Simulation summary

According to MACE-MPA-0+D3(BJ) (machine-learned potential), WMoSe3Te (space group No. 12) has a formation energy of -0.5 eV per atom.
According to GGA-PBE, the (001) surface of BaSi (space group Cmcm) (4.1 Å film) has a density of states at the Fermi level of 1.045 states/eV per atom.
According to GGA-PBEsol, In4AlPAs4 (space group Imm2) has a volume of 26 Å³ per atom.
According to LDA, a neutral In vacancy (4-fold site) in In2Al4N5P (space group P3m1) (36-atom cell) has a density of states within about 0.4 eV of the Fermi level of 0.231 states/eV per atom.
At the PBE0@PBE level, the (110) lithium zinc phosphide surface (space group No. 216) (14.2 Å thick) shows an electron affinity of 2.5 eV.
According to GGA-PBE, the (100) TiVO4 surface (space group No. 119) (5.7 Å thick) has a mean distance to the nearest neighbour of 1.844 Å, a distance between the film's outermost nuclei of 4.547 Å and a shortest distance between two atoms of 1.744 Å.
In experiments on MoSSe (P3m1), the optical gap is 1.68 eV (film, 1 layer, photoluminescence). According to rev-vdW-DF2, bulk Janus 3R-MoSSe has a computed band gap of 0.8 eV.
At the r²SCAN level, MgGdGa (space group No. 189) (remark: doubtful) shows a density of states within about 0.2 eV of the Fermi level of 0.255 states/eV per atom and a spin polarisation near the Fermi level of 22.33 %.
According to r²SCAN, Cu substituting for Ni in ThNi2B2C (space group I4/mmm) (1 in 10) (remark: doubtful) has a lattice constant c of 10.18 Å.
At the GGA-PBEsol level, a neutral Sb-on-Cu antisite (Sb(Cu)) in La2PdCuSb4 (space group No. 115) (calculated in a cell of 32 atoms) shows a density of states within about 0.4 eV of the Fermi level of 0.408 states/eV per atom.
According to GGA-PBE, a neutral H interstitial (H(i)) in Sn3GeO8 (space group No. 65) (calculated in a cell of 24 atoms) has a computed widest gap near the Fermi level of 0.739 eV and a computed gap between filled and empty levels of 0.000 eV.
According to PET-OMat-S (machine-learned potential), 2H-lanthanum(II) bromide (remark: doubtful: it includes the strain energy of another functional's geometry) has a formation energy of -1.9 eV per atom.
At the PET-OMAD-S (machine-learned potential) level, W3MoSe8 (space group No. 6) (remark: doubtful: it includes the strain energy of another functional's geometry) shows a formation energy of -0.5 eV per atom.
At the GGA-PBEsol level, Cu2Mn2AsSb (space group No. 99) shows a lattice constant a of 3.717 Å and a lattice constant c of 6.490 Å.
According to LDA, the (001) FeB-type titanium monosilicide surface (space group No. 62) (19.9 Å thick) has a density of states within about 0.2 eV of the Fermi level of 0.602 states/eV per atom.
According to GGA-PBE, a sheet of In4TeS3 (remark: doubtful) has an electron affinity of 3.8 eV.
According to MACE-MPA-0 (machine-learned potential), Si3GeO8 (space group No. 1) has an energy of mixing from SiO2 and GeO2 in the P1 structure of 4.910 meV/atom.
At the LDA level, a neutral Li interstitial (Li(i)) in Ga3PAsSb (space group No. 156) (calculated in a cell of 24 atoms) shows a density of states within about 0.4 eV of the Fermi level of 0.150 states/eV per atom.
According to PBE+D3(BJ), a sheet of Ni2STe (space group No. 160) (layer count 4) (remark: doubtful) has a work function of 5.1 eV.
According to HSE, Nb substituting for W in WVS2Se2 (space group P3m1) (1 in 4) has a net spin moment of the cell of 4.344 μB and a largest spin moment on one atom of 1.054 μB.
According to GGA-PBE, the (010) surface of Sn3GeSi2 (space group Imm2) (8.6 Å film, hydrogen-capped) has a distance between the film's outermost nuclei other than H of 6.439 Å and a shortest distance between two atoms other than H of 2.497 Å.
According to GGA-PBEsol, B2NP (space group No. 156) has a volume of 9 Å³ per atom.
In the lab, NiSi (Pnma) shows a volume of 12.15 Å³/atom (diffraction). At the GGA-PBE level, B20 nickel monosilicide shows a volume of 12 Å³ per atom.
At the GGA-PBE level, the (010) AlBN2 surface (space group No. 8) (5.3 Å thick) shows a surface energy of 1.7 J/m².
At the GGA-PBE level, the (100) CoCu surface (space group No. 12) (12.3 Å thick) shows a mean distance to the nearest neighbour of 2.451 Å, a distance between the film's outermost nuclei of 10.50 Å and a shortest distance between two atoms of 2.381 Å.
At the GGA-PBE level, a neutral Al-on-In antisite (Al(In)) in InAlN2 (space group No. 156) (36-atom host supercell, chemical potentials taken from the elemental phases) shows a formation energy of -3.2 eV.
At the HSE06@PBE level, the (11-20) SnSi5 surface (space group No. 156) (d_slab = 6.0 Å, hydrogen termination) shows an ionization potential of 5.2 eV.
In experiments on Si0.8Ge0.2 (alloy, amorphous), the optical gap is 1.62 eV (film, hydrogenated (a-Si1-xGex:H), glow discharge). At the GGA-PBE level, Ga substituting for Ge (site 1 of 2) in GeSi4 (space group Cm) (16.7% Ga) shows a computed widest gap near the Fermi level of 0.550 eV and a computed gap between filled and empty levels of 0.000 eV.
At the GGA-PBE level, a neutral N vacancy (next to 1 Si and 2 Ti) in TiSiN2O (space group P1) (30-atom cell, from the pure elements) (remark: doubtful: it includes the strain energy of another functional's geometry) shows a formation energy of 3.7 eV.
At the MACE-MPA-0 (machine-learned potential) level, PbCaTiRuO6 (space group No. 82) shows a formation energy of -2.2 eV per atom.
According to GGA-PBEsol, Si substituting for Ga in ThGa2 (space group P6/mmm) (under -0.75% of biaxial strain in the (0001) plane, 1 in 16) has a substitution energy of 0.1 eV.
According to GGA-PBEsol, a neutral W-on-Hf antisite (W(Hf)) in HfWO5 (space group No. 51) (28-atom host supercell, chemical potentials taken from the elemental phases) (remark: doubtful) has a formation energy of 4.1 eV.